Calculated properties

compound  space group  case  method  remark  result  experimental value
Sr₃MgGe₂O₈  C2/c  -  r2SCAN  -  average electron effective mass 0.42 m_0  -
Li₃CaHg₂  P6/mmm  wavelength: 555, thickness: 10  PBEsol  -  minimum plasma energy over polarizations 4.85 eV; median-to-maximum ratio of the plasma frequencies along the three principal axes 0.87; transparency bandwidth above the lowest plasmon energy 0.00 eV; 555 nm reflectivity 76 %; plasmonic quality factor −ε1/ε2 at 555 nm 1.73; CIE L* 90  -
NbCoSi  Pnma  -  r2SCAN, from the Fermi surface  -  direction-averaged plasma frequency 1.60 eV  -
KTiO(BO3)  P3  -  HSE06  -  calculated smallest direct band-gap energy Eg,dir 4.99 eV  -
HoCu₃I₆  Pmn2₁  -  r2SCAN  4f moments left out  net magnetization 0.00 μB/atom  -
KInS2  R-3m  -  r2SCAN  -  calculated Kane energy parameter of the lowest vertical band-to-band transition 0.00 eV; calculated blueshift of the optical absorption onset from the electronic band gap 0.34 eV  -
Pt₆HgIn₅  Imm2  -  r2SCAN  -  volume per atom 20.6 Å^3/atom  -
Ca₃AsCl₃  Pm-3m  gap: G0W0, wavelength: 589, thickness: 500  r2SCAN with independent particles and G0W0's gap  -  spread of the absorption onset energy E_onset between polarisations 0.00 eV; optical absorption coefficient α at 589 nm 0.00 per μm; high-frequency dielectric constant ε∞ in the independent-particle approximation 3.64; Abbe number (νd) 20.1  -
NbHS₂  R3m  -  HSE06  -  calculated band gap 2.32 eV  -
CaNiZnSi  Cmcm  -  r2SCAN  -  average 700–1350 nm optical absorption per particle volume for a small spherical nanoparticle in water 5.1 μm² per μm³; average 400–700 nm optical absorption per particle volume for a small spherical nanoparticle in water 33.8 μm² per μm³  -
yttrium(III) iodide  R-3  -  HSE06+D3  -  calculated smallest direct band-gap energy Eg,dir 3.82 eV; ρ 4.91 g/cm3; energy relative to the most stable decomposition products -201 meV/atom  density 4.62 g/cm³ (trigonal)
lithium rhodanide  Pnma  -  HSE06  -  calculated smallest direct band-gap energy Eg,dir 4.96 eV  -
ZrNb₃  Cmcm  -  r2SCAN  -  net magnetization 0.00 μB/atom  -
Ba4Ti5P2O9  P4/mmm  -  r2SCAN  the magnetic order is undecided  maximum local magnetic moment 0.42 μB; spontaneous magnetization 0.04 T; Fermi-level spin polarization magnitude 36 %; energy of the lowest non-ferromagnetic order relative to the ferromagnetic state 0.0 meV per magnetic atom  -
KSi4(SeH)3Se7  P-1  -  r2SCAN+rVV10  -  net magnetization 0.00 μB/atom  -
Zr₁₁TiO₂₄  P1  -  r2SCAN  -  net magnetization 0.00 μB/atom  -
La₂UO₆  Immm  -  r2SCAN  -  volume per atom 14.1 Å^3/atom  -
Zn4Si2O7(OH)2·H2O  Imm2  -  r2SCAN  -  formation energy from the elements -1.88 eV per atom  formation enthalpy -3865 kJ/mol for Zn4Si2H4O10 (298.15 K, melt solution calorimetry)
Ta2Nb  Fmmm  -  a calculation of the electrons' pair interaction (RPA screening on LDA's bands)  -  screened Coulomb parameter N(EF)⟨W⟩_FS 0.39  -
Ac₄BiSb₃O₄  Pm  -  r2SCAN+rVV10  -  formation energy from the elements -2.45 eV per atom  -
Tl3CuI4  I-43m  -  r2SCAN, of the electrons alone  -  birefringence Δn 0.000; refractive index n 2.505  -
LiMg₂TcN₄  Cmc2₁  -  r2SCAN with independent particles and HSE06's gap, where absorption reaches 1 per μm  -  photon energy at which the absorption coefficient reaches 1 μm⁻¹ 3.36 eV  -
BaHgO₃  Pm-3m  -  r2SCAN  -  ρ 8.47 g/cm3; energy relative to the most stable decomposition products 206 meV/atom; atomisation energy per atom 3.43 eV per atom; density of states at the Fermi level 0.19 per eV per atom  -
CaPtH6  F-43m  -  HSE06  -  calculated band gap 4.25 eV  -